Simulation summary

rhombohedral cesium hexafluorobromate(V) (#148) (uniaxial strain ∥ [0001]: -1.5%) was studied in PBEsol (remark: without LO-TO splitting), where its maximum zone-center phonon frequency (no LO-TO splitting) equals 552 cm^-1. When unstrained CsBrF6 (R-3) is measured, the highest zone-centre phonon is 562 cm⁻¹ (powder, Raman).

Within PBEsol, rhombohedral YLuO3 (#161) (uniaxial strain ∥ [11-20]: -0.75%) is found to have an a-axis lattice constant of 5.685 Å, a lattice parameter c of 14.86 Å, a calculated density of 7.510 g/cc, an avg. NN distance rNN of 2.178 Å, a min. Lu–1NN distance of 2.166 Å and a maximum first-shell Lu–neighbour separation r_max of 2.292 Å.

monoclinic InScAlN3 (#4) was studied in PBE, where its electron effective mass equals 0.48 m_e.

B6P (R-3m) (at 1.5 GPa) was studied in PBE, where its average volume per atom equals 9 Å^3/atom.

Within r2SCAN, tetragonal HgSnSeTe (#123) (remark: doubtful: it includes the strain energy of another functional's geometry) is found to have a formation energy from the elements of -0.2 eV/atom.

Within rVV10, monoclinic nickel hexathiohypodiphosphate (#12) (+1.5% (001) biaxial strain, out-of-plane dimension fixed) is found to have an avg. NN distance rNN of 2.157 Å, a min. Ni–1NN distance of 2.487 Å and a maximum first-shell Ni–neighbour separation r_max of 2.488 Å.

monoclinic ZrTi2O6 (#5) was studied in SevenNet-0 (machine-learned potential), where its average volume per atom equals 21 Å^3/atom.

hexagonal Mo3TlTe3 (#176) (uniaxial strain ∥ [11-20]: +1.5%) was studied in PBEsol, where its average volume per atom equals 25 Å^3/atom. Experimentally, unstrained Mo3TlTe3 (P63/m) has a volume of 25.20 Å³/atom (diffraction).

Within GLLB-SC, cubic trizirconium tetranitride (#220) is found to have a directional harmonic mean hole mass ⟨1/mh*⟩⁻¹ of 1.540 m_e.

In3Ga2N5 (C2/m) was studied in PET-MAD-S 1.6 (machine-learned potential), where its lowest zone-center optical phonon frequency (negative if imaginary) equals -182.9 cm^-1.

monoclinic CdMnTe2 (#8) (uniaxial strain ∥ [100]: +3%) was studied in PBE, where its maximum spin magnetic moment on a single atom equals 4.169 μB, its strain energy Es equals 3.576 meV/atom and its uniaxial stress (tension positive) equals 1.129 GPa.

M'-yttrium orthotantalate (+2% (010) biaxial strain, out-of-plane dimension fixed) was studied in HSE06@PBE, where its computed minimum direct energy gap equals 6.245 eV. Experiment gives unstrained YTaO4 (C2/c) an optical gap of 5.0 eV (single crystal, absorption edge from Tauc plots of polarized transmittance).

Within PBE, CdInAlO4 (R3m) (+1% uniaxial strain along [0001]) (remark: doubtful: the differences between the cells may be largely numerical noise or rounding) is found to have an electron effective mass of 0.21 m_e.

Li9Ge4 (P63/mmc) (+1.2% uniaxial strain along [0001]) was studied in PBE, where its mean strain normal to the load axis equals 0.036 %.

Within PBE, Co3NiSi8 (R-3m) (-1% uniaxial strain along [1-100]) is found to have an electronic DOS in a window of about ±0.4 eV centered on the Fermi energy of 0.276 states/eV per atom, a strain energy Es of 0.805 meV/atom and a uniaxial stress (tension positive) of -1.948 GPa.

Within PBEsol, monoclinic NiBi2 (#12) is found to have an electronic DOS in a window of about ±0.2 eV centered on the Fermi energy of 0.495 states/eV per atom.

Within PBEsol, tetragonal scandium orthotantalate (#115) is found to have a directional harmonic mean hole mass ⟨1/mh*⟩⁻¹ of 1.230 m_e.

monoclinic In2GaPAs2 (#8) was studied in PBEsol, where its lowest zone-center optical phonon frequency (negative if imaginary) equals 56.17 cm^-1.

In2AlGaO6 (R3) was studied in PBE, where its static dielectric constant ε0 equals 15.

Within LDA, trigonal ScGe2SbTe5 (#156) (biaxially strained by +1% in the (0001) plane) is found to have a computed minimum direct energy gap of 0.292 eV.

CsSnBrI2 perovskite (#123) was studied in r2SCAN, where its average volume per atom equals 46 Å^3/atom.

Within r2SCAN, rhombohedral ordered RuSn0.25Si0.75 (#146) is found to have a formation energy from the elements of -0.4 eV/atom.

Within PBE+D3(BJ), trigonal MoSeTe (#164) (biaxially strained by +1% in the (0001) plane) (remark: without LO-TO splitting) is found to have a maximum zone-center phonon frequency (no LO-TO splitting) of 320 cm^-1.

A free-standing 2D crystal of moly disulfide (isotropic in-plane strain of +1.2%) was studied in Stillinger-Weber (force field), where its strain energy Es equals 3.238 meV/atom and its average in-plane stress (tensile positive) equals 1.495 N/m.

Within PET-OMAD-S (machine-learned potential), trigonal InBiTe (#156) is found to have a single-crystal elastic constant C44 of 4.70 GPa.

Within rev-vdW-DF2, rhombohedral Sn4C3Ge (#160) is found to have an average volume per atom of 19 Å^3/atom.

Within PBEsol, hexagonal BaTiIr6Si4 (#191) is found to have a formation energy from the elements of -0.5 eV/atom.

A free-standing 2D crystal of InGe2SbS5 was studied in r2SCAN, where its computed minimum direct energy gap equals 0.967 eV.

tetragonal MnFe (#123) was studied in PBEsol (remark: doubtful), where its average volume per atom equals 10 Å^3/atom.

NaNO3 (R3m) was studied in revTPSS (remark: doubtful: it includes the strain energy of another functional's geometry), where its formation energy from the elements equals -0.8 eV/atom. As measured, NaNO3 (R-3c) has a formation enthalpy of -467.9 kJ/mol (298 K).

Within rVV10, Al2TeSe (R3m) (remark: without LO-TO splitting) is found to have a maximum zone-center phonon frequency (no LO-TO splitting) of 426 cm^-1.

Within PBE, tetragonal In2NP (#123) (remark: doubtful: it includes the strain energy of another functional's geometry) is found to have a formation energy from the elements of 0.5 eV/atom.